{"formula": "lithium orthothiostannate", "sg": "#141", "xc": "r²SCAN", "decomposition energy ΔEd (compound minus competing phases) [meV per atom]": 82}
{"formula": "ThOTe", "sg": "R-3m", "xc": "r2SCAN+rVV10", "E_form [eV/atom]": -2.69}
{"formula": "Al1 Cs1 I2 Se1", "sg": "#62", "xc": "GGA-PBE", "mean atomic volume [Å^3/atom]": 45.4}
{"formula": "Li2 Mg1 O4 Zr1", "sg": "#119", "xc": "r²SCAN", "E_form [eV/atom]": -2.95}
{"formula": "(C2H8N)2(Br2)Br2", "sg": "#12", "xc": "HSE06+D3", "calculated direct band gap [eV]": 3.35, "theoretical density [g/cm³]": 2.21}
{"formula": "Pt4 Sb4 Ti3", "sg": "#121", "xc": "r²SCAN", "magnetic moment per atom [μ_B/atom]": 0.00}
{"formula": "LuPdSn", "sg": "Pnma", "xc": "r²SCAN", "E_form [eV/atom]": -0.90}
{"formula": "HfV6Sn2Ge4", "sg": "P6/mmm", "xc": "r²SCAN", "magnetic moment per atom [μ_B/atom]": 0.00}
{"formula": "Ba3 Bi1 Ca1 I5", "sg": "#65", "xc": "vdW-DF-cx", "mean atomic volume [Å^3/atom]": 48.2}
{"formula": "Cl6 Fe1 Zr1", "sg": "#163", "xc": "GGA-PBE", "largest local moment [μB]": 3.46, "μ_0M_s [T]": 0.00, "energy gain of the FM state over the most stable alternative spin configuration [meV per magnetic atom]": -14}
{"formula": "Ba1 Mn1 P2 Ru1", "sg": "#129", "xc": "r²SCAN", "largest local moment [μB]": 3.69, "μ_0M_s [T]": 0.00, "unsigned degree of spin polarisation at EF [%]": 0.0, "energy gain of the FM state over the most stable alternative spin configuration [meV per magnetic atom]": -483}
{"formula": "potassium hexafluorobromate", "sg": "#166", "xc": "HSE", "calculated direct band gap [eV]": 5.00}
{"formula": "Pr2SnS5", "sg": "Pbam", "xc": "GGA-PBE", "remark": "4f levels left out", "calculated Eg [eV]": 0.00}
{"formula": "sodium bismuth sulfide", "sg": "#166", "xc": "HSE", "calculated Eg [eV]": 2.12, "experiment": "NaBiS2 (alloy, Fm-3m): band gap = 1.4 eV (nanostructure, optical absorption)"}
{"formula": "Rb2Mn3SnAs4", "sg": "Cm", "xc": "r2SCAN+rVV10", "calculated Eg [eV]": 0.19}
{"formula": "Rb2WNF5", "sg": "I4mm", "case": "gap: HSE06, wavelength: 589, thickness: 500", "xc": "r2SCAN with independent particles and HSE06's gap", "electronic contribution to the relative permittivity at the independent-particle level": 2.43}
{"formula": "Fe1 Pd2 Te1", "sg": "#139", "xc": "r²SCAN", "theoretical density [g/cm³]": 9.95, "crystal binding energy relative to isolated atoms [eV/atom]": 3.82, "total density of states (TDOS) at EF [per eV per atom]": 0.121}
{"formula": "bismuth trifluoride", "sg": "#164", "xc": "r²SCAN", "mean atomic volume [Å^3/atom]": 16.5, "experiment": "BiF3 (Fm-3m): volume = 12.10 Å³/atom (295 K, diffraction)"}
{"formula": "hafnium trihydride", "sg": "#225", "xc": "r²SCAN", "mean atomic volume [Å^3/atom]": 6.7}
{"formula": "rubidium tungstate", "sg": "#12", "xc": "GGA-PBE", "mean atomic volume [Å^3/atom]": 21.6, "experiment": "volume = 20.38 Å³/atom (diffraction)"}
{"formula": "EuCu2", "sg": "Imma", "xc": "r²SCAN", "B0 [GPa]": 61}
{"formula": "ordered Ba0.5Ca0.5SiN2", "sg": "#4", "xc": "r²SCAN", "calculated Eg [eV]": 3.46}
{"formula": "Bi1 H2 I1 Li6", "sg": "#194", "xc": "r2SCAN+rVV10", "E_form [eV/atom]": -0.66}
{"formula": "Cd1 Ge1 Li2", "sg": "#194", "xc": "r²SCAN", "shear modulus G [GPa]": 28.9, "tensile modulus [GPa]": 70}